First-principles data

| Formula | Symmetry | System | experiment | Functional | Remark | Result |
|---|---|---|---|---|---|---|
| α-quartz-type FePO4 | P3121 | -1.5% biaxial strain in the (11-20) plane, other dimensions held | FePO4 (Pnma): ordered moment 4.15 μB (for Fe, at 2 K, by neutron diffraction, on a powder) | DFT-PBEsol | not the ground state | largest spin moment on one atom 3.960 μB; energy relative to the unstrained cell 1.723 meV/atom; mean in-plane stress, positive in tension -0.874 GPa |
| BaSrZr$_{2}$O$_{6}$ | Amm2, No. 38 | (001)-plane biaxial strain: -1.5%, cell clamped out of plane | - | DFT (LDA) | - | mean in-plane stress, positive in tension -6.560 GPa |
| C$_{3}$Si | R3m, No. 160 | - | - | PET-MAD-S 1.6 (machine-learned potential) | - | formation energy 0.39 eV per atom |
| RuCoNiSi6 | P3m1 | at 1.5 GPa | - | BLYP | - | density of states within about 0.2 eV of the Fermi level 0.354 states/eV per atom |
| Co$_{3}$Ni$_{4}$Cu$_{3}$ | P3m1, No. 156 | (0001) plane strained biaxially by -2% | - | vdW-DF | - | density of states within about 0.2 eV of the Fermi level 0.896 states/eV per atom; spin polarisation near the Fermi level -57.63 %; largest spin moment on one atom 1.598 μB |
| SbAs | P2/m, No. 10 | - | SbAs (R-3m): volume 25.35 Å³/atom (diffraction) | MACE-MPA-0 (machine-learned potential) | - | volume 27.7 Å³ per atom |
| Hg$_{3}$SeTe$_{2}$ | P3m1, No. 156 | - | - | DFT-PBEsol | doubtful | formation energy -0.18 eV per atom |
| GeSi7 | P-43m | - | - | GFN1-xTB (tight binding) | - | lowest optical phonon at the zone centre (negative if imaginary) 99.13 cm⁻¹ |